{"compound": "ScPd", "space_group": "Pm-3m", "measured": "formation enthalpy -179 kJ/mol", "method": "PET-OMATPES (a learned potential that was trained on r²SCAN), at its own relaxed structure and not DFT's", "E_form [eV/atom]": -0.92}
{"compound": "MoI2", "space_group": "Cmce", "measured": "formation enthalpy -105 kJ/mol", "method": "r2SCAN meta-GGA", "E_form [eV/atom]": -0.46}
{"compound": "GdIr2", "space_group": "Fd-3m", "measured": "formation enthalpy -210 kJ/mol, or -0.71 eV/atom (powder, direct synthesis calorimetry)", "method": "PET-OMat (a learned potential that was trained on PBE), at its own relaxed structure and not DFT's", "E_form [eV/atom]": -0.78}
{"compound": "zabuyelite (Li2CO3)", "measured": "formation enthalpy -1215.9 kJ/mol (298 K)", "method": "HSEsol", "E_form [eV/atom]": -2.02}
{"compound": "orthorhombic FeSi2", "measured": "formation enthalpy -81.2 kJ/mol (β)", "method": "r2SCAN meta-GGA", "E_form [eV/atom]": -0.28}
{"compound": "Tl2O3", "space_group": "Ia-3", "measured": "formation enthalpy -395 kJ/mol (C-M2O3 type, 298 K)", "method": "GGA-PBEsol", "E_form [eV/atom]": -0.73}
{"compound": "orthorhombic SiP", "space_group": "Cmc21", "measured": "formation enthalpy -62 kJ/mol (298 K, relative to white phosphorus)", "method": "LAK", "E_form [eV/atom]": -0.17}
{"compound": "MnTiO3-I", "measured": "formation enthalpy -1358.5 kJ/mol, or -2.8161 eV/atom (298 K)", "method": "r²SCAN+D4", "E_form [eV/atom]": -2.89}
{"compound": "dolerophanite (Cu2O(SO4))", "measured": "formation enthalpy -223.8 kcal/mol (single crystal, 298 K)", "method": "PET-OMat (a learned potential that was trained on PBE), at its own relaxed structure and not DFT's", "E_form [eV/atom]": -0.92}
{"compound": "NaBrO3", "space_group": "P213", "measured": "formation enthalpy -334.1 kJ/mol (298.15 K, National Bureau of Standards evaluation of thermochemical measurements)", "method": "GGA-PBE", "E_form [eV/atom]": -0.57}
{"compound": "Tm2CdS4", "space_group": "Fd-3m", "method": "revTPSS", "E_form [eV/atom]": -1.71}
{"compound": "Fe4O5", "space_group": "Cmcm", "method": "BLYP", "E_form [eV/atom]": -1.20}
{"compound": "Cs2Hg6S7", "space_group": "P42nm", "method": "optB88-vdW", "E_form [eV/atom]": -0.46}
{"compound": "xenotime YPO4", "space_group": "I41/amd", "method": "r²SCAN+rVV10", "E_form [eV/atom]": -3.35}
{"compound": "B27 FeB", "measured": "formation enthalpy -17 kcal/mol (298 K)", "method": "MACE-MPA-0 (a learned potential that was trained on PBE), at its own relaxed structure and not DFT's", "E_form [eV/atom]": -0.39}
{"compound": "wurtzite InN", "measured": "formation enthalpy -4.2 kcal/mol (298 K)", "method": "r²SCAN0", "E_form [eV/atom]": -0.10}
{"compound": "C11b Hf2Cu", "method": "revTPSS", "E_form [eV/atom]": -0.15}
{"compound": "gadolinium orthoferrite (GdFeO3)", "measured": "formation enthalpy -1370 kJ/mol, or -2.83 eV/atom (compiled experimental thermochemistry)", "method": "GGA-PBE", "E_form [eV/atom]": -2.38}
{"compound": "chalcopyrite AgInS2", "space_group": "I-42d", "method": "LAK", "E_form [eV/atom]": -0.71}
{"compound": "chalcopyrite ZnSnSb2", "method": "PBE+D3", "E_form [eV/atom]": 0.02}
{"compound": "rock-salt EuS", "measured": "formation enthalpy -106.7 kcal/mol, or -2.313 eV/atom (298 K)", "method": "GGA-PBEsol", "E_form [eV/atom]": -2.26}
{"compound": "spinel CdCr2O4", "method": "MS2", "E_form [eV/atom]": -2.02}
{"compound": "CTGS (Ca3Ga3TaSi2O14)", "method": "vdW-DF3-opt2", "E_form [eV/atom]": -2.83}
{"compound": "Li2ZrF6", "space_group": "P-31m", "method": "r2SCAN meta-GGA", "E_form [eV/atom]": -3.69}
{"compound": "AlCl3", "space_group": "C2/m", "measured": "formation enthalpy -704.3 kJ/mol, or -1.825 eV/atom (298.15 K, evaluated thermochemical table)", "method": "PBE+D3", "E_form [eV/atom]": -1.66}
{"compound": "RbPb2Cl5", "space_group": "P21/c", "method": "rev-vdW-DF2", "E_form [eV/atom]": -1.56}
{"compound": "CaTaO2N", "space_group": "Pmc21", "method": "HSE06 hybrid DFT", "E_form [eV/atom]": -2.49}
{"compound": "rutile-type CrO2", "measured": "formation enthalpy -598 kJ/mol (298 K)", "method": "HSEsol", "E_form [eV/atom]": -2.00}
{"compound": "Lu5Ge3", "space_group": "P63/mcm", "measured": "formation enthalpy -745 kJ/mol, or -0.965 eV per atom (give or take 0.023, at 298 K)", "method": "SCAN", "E_form [eV/atom]": -0.84}
{"compound": "PtPb", "space_group": "P63/mmc", "measured": "formation enthalpy -69 kJ/mol (give or take 0.034, by direct synthesis calorimetry)", "method": "PET-MAD (a learned potential that was trained on r²SCAN), at its own relaxed structure and not DFT's", "E_form [eV/atom]": -0.30}
{"compound": "rock-salt GdAs", "measured": "formation enthalpy -1.61 eV/atom (NaCl structure)", "method": "PBE+D3", "E_form [eV/atom]": -1.57}
{"compound": "Ba3Sr2Ti5O15", "space_group": "C2/m", "method": "GGA-PBE", "E_form [eV/atom]": -3.11}